We ran PBEsol on Br4Cl2Li2Re in P-1, triclinic (remark: not the ground state) and found that its largest spin moment on one atom is 2.520 μB. We ran HSEsol on BaMnOS in P2_1/m, monoclinic and found that its largest spin moment on one atom is 4.328 μB. We ran HSE06 on Cu2SiO4 in I-42d and found that its largest spin moment on one atom is 0.808 μB. We ran PBEsol on Cl3RbV in P6_3/mmc, hexagonal (remark: not the ground state) and found that its largest spin moment on one atom is 1.884 μB. When Cl3RbV (P63/mmc) is measured, the ordered moment is 2.3 μB (for V, extrapolated to 0 K). We ran HSE06 on FeO3Sc in R-3c, rhombohedral and found that its largest spin moment on one atom is 4.250 μB. Measurements on FeO3Sc (R3c) find an ordered moment of 3.71 μB (for Fe, 5 K, neutron powder diffraction). When Br6Pb2V in C2/m, monoclinic (cell parameters taken from VPb2I6) is calculated with HSE12s, the largest spin moment on one atom is 2.752 μB. We ran rVV10 on VSeBr in P21/m (at 2 GPa) (remark: doubtful: it relaxed to a cell whose proportions differ from the given one's by over 8%) and found that its largest spin moment on one atom is 0.104 μB. When Cl3Cr in R-3c, rhombohedral is calculated with LDA+U+SOC, the largest spin moment on one atom is 3.000 μB and the largest orbital moment on one atom, in size is 0.034 μB. When Cl3Cr (vacancy-ordered CdCl2 type) is measured, the ordered moment is 3 μB (for Cr). We ran HSE06 on Ba2IrNiO6 in I4/mmm (on the lattice of Sr2IrNiO6) and found that its largest spin moment on one atom is 1.786 μB. When Mg3NiO4 in Pm-3m, cubic (uniaxially strained by -3% along [110]) is calculated with SCAN+rVV10, the largest spin moment on one atom is 1.553 μB. We ran r2SCAN+SOC on AgCoEr in Imma, orthorhombic and found that its largest spin moment on one atom is 2.610 μB and its largest orbital moment on one atom, in size is 1.043 μB. When F6FrOs in R-3m, rhombohedral (biaxially strained by +1% in the (10-10) plane) is calculated with r2SCANh, the largest spin moment on one atom is 1.709 μB, the energy relative to the unstrained cell is 0.345 meV/atom and the mean in-plane stress, positive in tension is 0.272 GPa.